Calculated properties

* SnBi2Te4, isolated sheet: r2SCAN mean 2D Young's modulus 77.56 N/m
* monoclinic Mo3ReS4Te4 (Pm), at 0.5 GPa: r²SCAN+D3(BJ) density of states N(E) averaged over approximately E_F ± 0.4 eV 0.306 states/eV per atom
* cubic Co3PbC (Pm-3m): SevenNet-0 (machine-learned potential) lowest zone-center optical phonon frequency (negative if imaginary) 62.09 cm⁻¹
* SrHfO3 (Imma): PBE electron effective mass m* 0.60 m0
* cubic HfRuSi (F-43m): WC density of states N(E) averaged over approximately E_F ± 0.2 eV 1.273 states/eV per atom, average electron speed at the Fermi level 3.046 10⁵ m/s
* Al2AsSb (P-4m2): RPBE B_0 54 GPa
* orthorhombic Si2GeO6 (C222), -2% uniaxial strain along [100]: PBEsol+D3 calculated smallest valence-to-conduction band gap at the same k-point 4.461 eV
* hexagonal AlI3O9 (P63): PBEsol calculated VBM–CBM gap 2.62 eV
* orthorhombic YIn2N3 (Immm): mBJ reciprocal of the direction-averaged inverse hole effective mass 0.539 m0
* rhombohedral InAlO3 (R32), -2.25% biaxial strain in the (11-20) plane: PBE E_strained − E_unstrained 11.64 meV/atom, half-trace of the in-plane stress tensor (compression negative) -7.604 GPa
* rhombohedral RuNiGe4 (R-3m): LDA (remark: doubtful: it includes the strain energy of another functional's geometry) enthalpy of formation -0.16 eV atom⁻¹
* W3MoO12 (Cm), at 5 GPa: HSE06@PBE calculated VBM–CBM gap 2.74 eV
* InI (indium(I) iodide), isolated sheet, +1% uniaxial strain in its plane, at right angles to a shortest lattice vector, other dimensions held: GLLB-SC (remark: doubtful) electron effective mass m* 0.26 m0
* hexagonal Ni2AsBr (P-6m2), at 5 GPa: r2SCAN mean atomic volume 15.6 Å³/atom
* Sn4S5SeTe2 (Cm), +1.5% biaxial strain in the (010) plane: PBEsol longest center-to-vertex distance in the Se coordination polyhedron 2.732 angstrom, lattice strain perpendicular to the (010) planes -0.743 %
* zinc-blende GaP (F-43m), +1% uniaxial strain along [110]: PBEsol density 4.126 g/cm³, average nearest-neighbor distance ⟨d_NN⟩ 2.358 angstrom, minimum first-shell distance around Ga 2.358 angstrom, longest center-to-vertex distance in the Ga coordination polyhedron 2.365 angstrom, mean lateral strain ε_lat -0.230 % [expt.: unstrained GaP (cubic -43m, F-43m): density = 4130 kg/m³]
* InGa3N4 (P3m1), -3% uniaxial strain along [0001]: PBE+D4 calculated VBM–CBM gap 0.88 eV [expt.: In0.25Ga0.75N (alloy, wurtzite, P63mc): band gap = 2.71 eV (film, spectroscopic ellipsometry)]
* YFe3 (R-3m): CHGNet 0.3.0 (machine-learned potential) mean atomic volume 15.3 Å³/atom
* orthorhombic Ta2CoCu (Amm2): PBEsol calculated VBM–CBM gap 0.00 eV
* orthorhombic TiMo (Cmmm): r2SCAN enthalpy of formation -0.07 eV atom⁻¹
* monoclinic ordered Ga0.5Al0.5P (Cm), +2.4% uniaxial strain along [010]: PBEsol reciprocal of the direction-averaged inverse hole effective mass 0.343 m0, E_strained − E_unstrained 4.578 meV/atom, σ_uniaxial (tensile > 0) 2.984 GPa
* hexagonal SnSi2 (P6/mmm), at 3 GPa: PW91 (remark: doubtful: it includes the strain energy of another functional's geometry) ΔH relative to Imma 259.9 meV/atom
* C54-titanium disilicide, at 4.5 GPa: LAK mean atomic volume 13.7 Å³/atom [expt.: TiSi2 (Fddd) at ambient pressure: volume = 14.14 Å³/atom (diffraction)]
* cubic cesium tin iodide, -1.6% biaxial strain in the (111) plane: B3PW91 calculated VBM–CBM gap 1.06 eV